DFT results

KAgVO3 [Cmcm] by r2SCAN meta-GGA => theoretical k-mesh bandgap (can be wider than the actual bandgap, values under 0.1 eV given as 0) 0.97 eV
PbTi2NbO6 [P4/mmm] by DFT (PBE) (remark: doubtful) => net spin moment 0.26 Bohr magnetons per atom
CoMn [R-3m] by r2SCAN+rVV10 (remark: doubtful) => mean density of states in a window of roughly ±0.2 eV centred on EF 1.639 states/eV per atom, mean Fermi speed 3.239 10⁵ m/s
Rh by DFT-LDA => mean density of states in a window of roughly ±0.2 eV centred on EF 1.223 states/eV per atom, mean Fermi speed 6.406 10⁵ m/s
InScO3 [R3c] by DFT (PBE) (remark: without LO-TO splitting) => highest Γ-point phonon frequency 606 cm^-1
Ge3Si3N8 [C2], +2.4% (010) biaxial strain, out-of-plane dimension fixed by SevenNet-l3i5 (machine-learned potential) => elastic strain energy 17.34 meV per atom, average in-plane stress (tensile positive) 10.47 GPa
In2AlN3 [Imm2], -3.6% strain along the [001] axis, no transverse cell relaxation by DFT (PBEsol) => nearest-neighbor distance averaged over all atoms 1.959 angstrom, minimum first-shell distance around Al 1.865 angstrom, longest Al–X distance (X = first-shell neighbor) 1.923 angstrom
monoclinic Ba2BiTaO6 by DFT (PBEsol) => shortest interatomic distance involving Bi 2.337 angstrom
GeSiN2O [Cm], +1.5% isotropic strain within the (001) plane by DFT-LDA => theoretical minimum direct energy gap 3.524 eV
CoAuIn2 [Cmmm], +1% isotropic strain within the (100) plane by DFT (PBE) => average volume per atom 20.8 Å3/atom
MgIn2SiO6 [P-6m2], same cell size and shape as CdIn2SiO6 by DFT (PBEsol) => theoretical band gap 0.00 eV
Nb4AsP3 [P1] by DFT-LDA => average volume per atom 15.8 Å3/atom
Nb5C2N3 [R-3m], at 8 GPa by DFT (PBEsol) => average volume per atom 10.5 Å3/atom
In4Ga2As3Sb3 [Amm2], +4.5% shear strain between [100] and [010] by DFT (PBE) => mean density of states in a window of roughly ±0.4 eV centred on EF 0.332 states/eV per atom, elastic strain energy 4.794 meV per atom, shear stress component 1.286 GPa
Ni4AlAs3 [P-6m2], -1.5% uniaxial deformation along [0001] by DFT (PBEsol) => theoretical band gap 0.00 eV
Ta3NbC4 [C2/m], +0.8% uniaxial deformation along [010] by DFT-LDA => mean density of states in a window of roughly ±0.2 eV centred on EF 0.345 states/eV per atom
Ge3Si2C [Imm2], +1.5% uniaxial deformation along [001] by GFN1-xTB (tight binding) => mean density of states in a window of roughly ±0.2 eV centred on EF 0.031 states/eV per atom, elastic strain energy 1.206 meV per atom, tension-positive uniaxial stress 1.354 GPa
Ca2MnIn8 [P4/mmm] by DFT (PBE) => net spin moment 0.00 Bohr magnetons per atom
HfZrSn2S8, sheet by r2SCAN meta-GGA => IP 6.96 eV
InAlP2 [P-4m2] by GW (G0W0 from PBE) => theoretical minimum direct energy gap 2.452 eV; vs lab value: In0.5Al0.5P (zincblende random alloy, F-43m): smallest direct gap 2.6 eV (film, low-temperature optical absorption)
wurtzite BeO [P63mc], +2% uniaxial deformation along [11-20] by r2SCAN meta-GGA => theoretical minimum direct energy gap 8.233 eV; vs lab value: unstrained BeO (P63mc): band gap 10.6 eV
CuPt-ordered InGaP2 [R3m] by DFT (PBE) => frequency of the lowest Γ-point optical mode (negative values denote imaginary frequencies) 65.08 cm^-1
SiGeC14 [Imm2] by DFT (PBE) => me* 0.63 m_e
CoPt3GeSi3 [Pm] by r2SCAN meta-GGA => theoretical band gap 0.00 eV
HgMnS2 [P3m1], same cell size and shape as HgZnS2 by MACE-MPA-0 (machine-learned potential) => frequency of the lowest Γ-point optical mode (negative values denote imaginary frequencies) 34.81 cm^-1
B2 NiMn [Pm-3m] by r2SCAN meta-GGA => average volume per atom 12.5 Å3/atom; vs lab value: volume 13.23 Å³/atom (diffraction)
Hf2NbC2N [P3m1] by PET-MAD-S 1.6 (machine-learned potential) (remark: without LO-TO splitting) => highest Γ-point phonon frequency 647 cm^-1
MoWN2 [P-6], same cell size and shape as ZrWN2 by DFT (PBE) => mean density of states in a window of roughly ±0.4 eV centred on EF 0.911 states/eV per atom
SnSi4C5 [Imm2] by MACE-MPA-0 (machine-learned potential) => ΔHf -0.02 eV/atom
P2O3 [P42/mcm] by rSCAN => mean density of states in a window of roughly ±0.2 eV centred on EF 0.169 states/eV per atom
9R Li, -1% uniaxial deformation along [0001] by MEAM (force field) => frequency of the lowest Γ-point optical mode (negative values denote imaginary frequencies) 107.3 cm^-1
HfSn5N8 [I-4] by PET-OMat-S (machine-learned potential) => ΔHf -0.02 eV/atom